1. CoGaSc [Pnma, no. 62]: PBEsol mean atomic volume 15.2 Å3/atom
2. TlVO3 [Pnma]: r²SCAN+U+rVV10 mean atomic volume 16.4 Å3/atom
3. rhombohedral BaO$_{3}$Ti: HSE06 mean atomic volume 12.9 Å3/atom; vs measured: volume 12.84 Å³/atom (diffraction)
4. Ga$_{2}$SnTa$_{5}$ [Fmmm, no. 69]: r2SCAN mean atomic volume 17.4 Å3/atom
5. GdLa$_{3}$O$_{24}$W$_{6}$ [C2, no. 5]: r2SCAN mean atomic volume 14.8 Å3/atom
6. Rb2SnO3 [Cmcm]: HSE06 mean atomic volume 19.3 Å3/atom
7. InAsO4 [Pbcn]: r2SCAN mean atomic volume 11.0 Å3/atom
8. B$_{10}$Hf$_{2}$O$_{2}$RbSc$_{2}$Y$_{2}$ [P$\bar{6}$m2, no. 187]: r2SCAN mean atomic volume 11.6 Å3/atom
9. GaNb$_{3}$O$_{9}$ [Pmc2$_{1}$, no. 26]: r2SCAN mean atomic volume 12.1 Å3/atom
10. MnO$_{16}$Ti$_{7}$ [Pmm2, no. 25]: r2SCAN mean atomic volume 11.2 Å3/atom
11. Se$_{16}$V$_{11}$ [P$\bar{1}$, no. 2]: PBEsol mean atomic volume 17.4 Å3/atom
12. AlPd5Na2I2Cl2 [No. 139]: r²SCAN+rVV10 mean atomic volume 21.9 Å3/atom